DFT results

kalsilite KAlSiO₄ (P31c, no. 159), -2% biaxial strain in the (0001) plane
functional: DFT (PBEsol)
mean electron mass: 0.48 m_e

half-Heusler TiPtGe, +2.4% uniaxial strain along [001], other dimensions held
functional: DFT (PBE)
mean distance to the nearest neighbour: 2.614 Å
shortest distance from Ti to its first shell of neighbours: 2.614 Å
longest distance from Ti to its first shell of neighbours: 2.614 Å

orthorhombic Ag₅CuSn₂ (Pmm2, no. 25), -1% biaxial strain in the (010) plane
functional: PET-OMat-S (machine-learned potential)
volume: 19 Å³/atom

monoclinic NaAgCuF₄ (Pc, no. 7), +2.25% shear strain between [010] and [001]
functional: SevenNet-l3i5 (machine-learned potential)
energy relative to the unstrained cell: 0.264 meV/atom
shear stress: 0.276 GPa

cubic Ca₃Cd₈ (Im-3m, no. 229)
functional: MACE-MPA-0 (machine-learned potential)
bulk modulus: 38 GPa

trigonal ordered Sn₀.₅Si₀.₅C (P3m1, no. 156)
functional: DFT (PBEsol)
lowest optical phonon at the zone centre (negative if imaginary): 165.0 cm⁻¹
mean electronic relative permittivity: 8.303
long-wavelength refractive index (mean over directions): 2.882
birefringence (extraordinary less ordinary index): 0.150

triclinic Ti₂SiGeN₄O₂ (P1, no. 1)
functional: DFT (PBEsol)
remark: doubtful
hole mass (harmonic mean over directions): 1.782 m_e

monoclinic CdZn₂STe₂ (Cm, no. 8)
functional: DFT-LDA
volume: 26 Å³/atom

hexagonal Cs₅AgTe₃ (P-62m, no. 189)
functional: DFT (PBEsol)
mean electron mass: 0.29 m_e

Sr2AlNbO6 (P4/mmm), +0.75% uniaxial strain along [100]
functional: r2SCAN meta-GGA
lattice constant c: 7.776 Å
density: 5.371 g/cm³
mean distance to the nearest neighbour: 2.083 Å
shortest distance from O to its first shell of neighbours: 1.935 Å
longest distance from O to its first shell of neighbours: 1.981 Å
mean transverse strain: -0.179 %

monoclinic ordered In₀.₄Ga₀.₆N (C2, no. 5)
functional: DFT (PBE)
mean distance from the N site to its 4 nearest neighbours: 2.058 Å

tetragonal lead bismuth niobate (PbBi₂Nb₂O₉) (I4/mmm, no. 139), at 4 GPa
functional: PBE+D3(BJ)
volume: 13 Å³/atom
experimental value: PbBi2Nb2O9 (I4/mmm) at ambient pressure: volume 13.78 Å³/atom (diffraction)

cubic Ba₂HfZrO₆ (Fm-3m, no. 225), -1% biaxial strain in the (001) plane
functional: DFT (PBEsol)
energy relative to the unstrained cell: 3.759 meV/atom
mean in-plane stress, positive in tension: -3.982 GPa

tetragonal Pb₂HfTiO₆ (P4/mmm, no. 123), at 3 GPa
functional: optB86b-vdW
hole mass (harmonic mean over directions): 0.440 m_e

orthorhombic Hg₂PbSnS₄ (Cmmm, no. 65)
functional: DFT-LDA
density of states within about 0.2 eV of the Fermi level: 0.228 states/eV per atom

cubic Na₄H₃F (Pm-3m, no. 221), -0.5% uniaxial strain along [110]
functional: DFT (PBEsol)
volume: 13 Å³/atom